Calculated properties

crystal	symmetry	method	remark	result	lab value
Cs8Fe8SnSi15O48	P1	r2SCAN+U	-	largest atomic moment 3.83 μB; lead of parallel spins over the best other order -5 meV per magnetic atom	-
AgFe(CO3)(SeO3)	R3	r2SCAN+U+rVV10	-	largest atomic moment 3.99 μB; magnetisation 0.00 T; lead of parallel spins over the best other order -14 meV per magnetic atom	-
NdAc3Fe2Ga2O12	R32	HSE06	4f moments left out	largest atomic moment 3.98 μB; magnetisation 0.00 T; lead of parallel spins over the best other order -129 meV per magnetic atom	-
Zr24SbO47	P1	r²SCAN	the magnetic order is undecided	largest atomic moment 0.23 μB; magnetisation 0.01 T	-
Zr5Ni2Sb	I4/mcm	r²SCAN	-	largest atomic moment 0.47 μB; magnetisation 0.00 T; size of the spin polarisation at Fermi level 0.00 %; lead of parallel spins over the best other order -6 meV per magnetic atom	-
CoSn	P6/mmm	r²SCAN	-	largest atomic moment 1.11 μB; magnetisation 0.00 T; size of the spin polarisation at Fermi level 0.00 %; lead of parallel spins over the best other order -26.6 meV per magnetic atom	-
Bi3Co3O11	Pn-3	r²SCAN	the magnetic order is undecided	largest atomic moment 0.45 μB; magnetisation 0.13 T; size of the spin polarisation at Fermi level 100 %; lead of parallel spins over the best other order 1 meV per magnetic atom	-
KMn2(PO4)3	P2_13	r2SCAN+U	-	largest atomic moment 2.59 μB; magnetisation 0.00 T; lead of parallel spins over the best other order -5 meV per magnetic atom	-
Y2RuTe2	P-3m1	r2SCAN+rVV10	the magnetic order is undecided	largest atomic moment 1.82 μB; magnetisation 0.00 T; size of the spin polarisation at Fermi level 0.00 %; lead of parallel spins over the best other order -1.1 meV per magnetic atom	-
Bi2CuB2O7	P-421m	HSE06+D3	the magnetic order is undecided	largest atomic moment 0.76 μB; magnetisation 0.09 T; lead of parallel spins over the best other order -1 meV per magnetic atom	-
ZnTaSi2N4	P-6m2	r²SCAN	-	largest atomic moment 0.07 μB; magnetisation 0.00 T; size of the spin polarisation at Fermi level 0.00 %	-
Mn4SiB4	Immm	r²SCAN	the magnetic order is undecided	largest atomic moment 2.32 μB; magnetisation 0.00 T; size of the spin polarisation at Fermi level 0.00 %; lead of parallel spins over the best other order -42 meV per magnetic atom	-
MoCoGe	F-43m	r²SCAN	-	largest atomic moment 0.54 μB; magnetisation 0.26 T; size of the spin polarisation at Fermi level 95 %; lead of parallel spins over the best other order 26 meV per magnetic atom	-
NaTi2O4	Fd-3m	r²SCAN	-	largest atomic moment 0.26 μB; magnetisation 0.11 T; size of the spin polarisation at Fermi level 25 %; lead of parallel spins over the best other order 4 meV per magnetic atom	-
Co2Pt9	I4/mmm	r²SCAN	-	largest atomic moment 2.27 μB; magnetisation 0.52 T; size of the spin polarisation at Fermi level 28 %; lead of parallel spins over the best other order 8 meV per magnetic atom	-
CoNi2Cu4	I4/mmm	r²SCAN	the magnetic order is undecided	largest atomic moment 2.05 μB; magnetisation 0.00 T; size of the spin polarisation at Fermi level 0.00 %; lead of parallel spins over the best other order -1 meV per magnetic atom	-
t-LiFeO2	Pna2_1	HSE06	-	largest atomic moment 3.75 μB; magnetisation 0.00 T; lead of parallel spins over the best other order -252.8 meV per magnetic atom	LiFeO2 (tetragonal, I41/amd): ordered moment = 4.5 μB (for Fe, 77 K)
B19 TiAu	-	r²SCAN	-	largest atomic moment 0.97 μB; magnetisation 0.00 T; size of the spin polarisation at Fermi level 0.00 %; lead of parallel spins over the best other order -10 meV per magnetic atom	ordered moment = 0.15 μB (for Ti, at 2 K, by neutron diffraction, on a polycrystal)
Nd8Ni4O17	I41/amd	r2SCAN+U	4f moments left out; the magnetic order is undecided	largest atomic moment 1.41 μB; magnetisation 0.19 T; size of the spin polarisation at Fermi level 100 %; lead of parallel spins over the best other order 0.0 meV per magnetic atom	-
CoNiGe2	Pmn2_1	r²SCAN	the magnetic order is undecided	largest atomic moment 0.47 μB; magnetisation 0.00 T; size of the spin polarisation at Fermi level 0.00 %; lead of parallel spins over the best other order -4 meV per magnetic atom	-
CuFeS2	Pmc21	r²SCAN	-	largest atomic moment 3.36 μB; magnetisation 0.00 T; lead of parallel spins over the best other order -415 meV per magnetic atom	CuFeS2 (chalcopyrite, tetragonal, I-42d): ordered moment = 3.85 μB (for Fe, powder neutron diffraction)
KNb4Si8N16	P-6m2	r²SCAN	-	largest atomic moment 0.25 μB; magnetisation 0.00 T	-
Ca16La7BeSb8O48	P1	r2SCANh	the magnetic order is undecided	largest atomic moment 0.72 μB	-
Lu3GeV7WO24	P1	HSE06	the magnetic order is undecided	largest atomic moment 0.74 μB; magnetisation 0.17 T; lead of parallel spins over the best other order -0.3 meV per magnetic atom	-
Ti3Pt	Pm-3n	r²SCAN	the magnetic order is undecided	largest atomic moment 0.42 μB; magnetisation 0.09 T; size of the spin polarisation at Fermi level 3 %; lead of parallel spins over the best other order -8 meV per magnetic atom	-
Fe2Cr3O12	P-1	r2SCAN+U	-	largest atomic moment 3.93 μB; magnetisation 0.00 T; lead of parallel spins over the best other order -8 meV per magnetic atom	-
AcTiO3	Pm-3m	r²SCAN	the magnetic order is undecided	largest atomic moment 0.33 μB; magnetisation 0.00 T; size of the spin polarisation at Fermi level 0.00 %; lead of parallel spins over the best other order -5 meV per magnetic atom	-
Co5Ni3Pt7	I4mm	r²SCAN	-	largest atomic moment 2.21 μB; magnetisation 0.91 T; size of the spin polarisation at Fermi level 64 %; lead of parallel spins over the best other order 8 meV per magnetic atom	-
CaRu2O6	P-31m	r2SCAN+rVV10	-	largest atomic moment 1.42 μB; magnetisation 0.00 T; lead of parallel spins over the best other order -162 meV per magnetic atom	-
GdAsO4	P4/nbm	r²SCAN	-	largest atomic moment 6.90 μB; magnetisation 0.00 T; lead of parallel spins over the best other order -1 meV per magnetic atom	-
NaPd6Au	Fm-3m	r²SCAN	the magnetic order is undecided	largest atomic moment 0.17 μB; magnetisation 0.09 T; size of the spin polarisation at Fermi level 15 %; lead of parallel spins over the best other order 1 meV per magnetic atom	-
Sr2CoRuO6	P4/mbm	GGA-PBEsol	-	largest atomic moment 1.97 μB; magnetisation 0.00 T; size of the spin polarisation at Fermi level 0.00 %; lead of parallel spins over the best other order -25 meV per magnetic atom	-